Simulation summary

HSE06 predicts that MgGe3Te4 [R3m] has a calculated band gap of 0.73 eV.
HSE06 gives chalcopyrite MgSiN2 [I-42d] a calculated band gap of 4.74 eV. In the lab, MgSiN2 (wurtzite-type superstructure, orthorhombic, Pna21) shows a band gap of 5.6 eV (powder, X-ray absorption and emission spectroscopy).
r²SCAN predicts that Cs2WO2Cl2F2 [Imm2] has a calculated band gap of 4.20 eV.
DD-r2SCANH gives Be2Si2C3 [P42/nmc] a calculated band gap of 1.95 eV.
r²SCAN predicts that Mg15Ti2O14NF4 [Pm] has a calculated band gap of 0.00 eV.
G0W0 with spin-orbit coupling gives ordered InAs0.875P0.125 [F-43m] a calculated band gap of 0.40 eV.
r²SCAN predicts that Cu2SiS3 [Imm2] has a calculated band gap of 0.41 eV. In the lab, Cu2SiS3 (Cc) shows a band gap of 2.56 eV (powder).
HSE06 predicts that Cu2CdP8 [C2/c] has a calculated band gap of 0.00 eV.
HSE06 gives Ba6Sn2NBr [P2_1/c] a calculated band gap of 0.97 eV.
HSE06 predicts that Cs3GeTe3 [C2/c] has a calculated band gap of 1.92 eV.
r²SCAN gives Mn3FeCrS5 [P3m1] a calculated band gap of 0.00 eV.
HSE06 predicts that Sn2GeTe3 [P3m1] has a calculated band gap of 0.57 eV.
PBE0 predicts that SrCd3O4 [R-3c] has a calculated band gap of 1.69 eV.
GW (G0W0 from r2SCAN) predicts that Mg2CdTe3 [P3m1] (start: r²SCAN) has a calculated band gap of 2.88 eV.
PBEsol gives Ba2Pd2Au [Cmce] a calculated band gap of 0.00 eV.
HSE06 predicts that Ba2La2Nd2Mg3HfTa2O18 [P-3] (remark: 4f levels left out) has a calculated band gap of 5.69 eV.
r2SCAN+rVV10 gives AcSb2 [C2/m] a calculated band gap of 0.00 eV.
HSE06 gives Ca7Ge4Cl28 [P-1] a calculated band gap of 5.02 eV.
DD-RSH-CAM with spin-orbit coupling gives ZnGa2GeN4 [Pmn2_1] a calculated band gap of 3.70 eV. In the lab, ZnGa2GeN4 (alloy, P63mc) shows a band gap of 3.02 eV.
HSE06 predicts that type-I clathrate Sn has a calculated band gap of 1.29 eV. As measured, Sn (α, Fd-3m) has a band gap of 0.0 eV (300 K).
HSE06 gives Ca3V2O8 [C2/m] a calculated band gap of 5.12 eV. In experiments on Ca3V2O8 (R3c), the optical gap is 3.5 eV (fundamental absorption boundary, optical absorption).
DD-r2SCANH gives CaAl2Si2O8 [P-3c1] a calculated band gap of 9.07 eV.
HSE06 gives LiCuO2 [C2/m] a calculated band gap of 2.32 eV.
HSE06 predicts that ZnV4Se8 [F-43m] has a calculated band gap of 0.97 eV.
HSE06 gives NaTl2ScF6 [Fm-3m] a calculated band gap of 5.72 eV.
r²SCAN predicts that W2RhPt3 [Pmn2_1] has a calculated band gap of 0.00 eV.
HSE06 gives (NO)(B2F7) [P1] a calculated band gap of 4.86 eV.
HSE06 gives HgZn3Se4 [P-43m] a calculated band gap of 1.66 eV.
an optimally tuned hybrid with spin-orbit coupling gives K2YScO4 [R-3m] a calculated band gap of 6.38 eV.
HSE06 gives NaInBiSb3 [Pnma] a calculated band gap of 0.64 eV.
HSE06 predicts that RbScS2 [P6_3/mmc] has a calculated band gap of 2.81 eV.
r²SCAN gives BaIn2O3 [P6_322] a calculated band gap of 1.62 eV.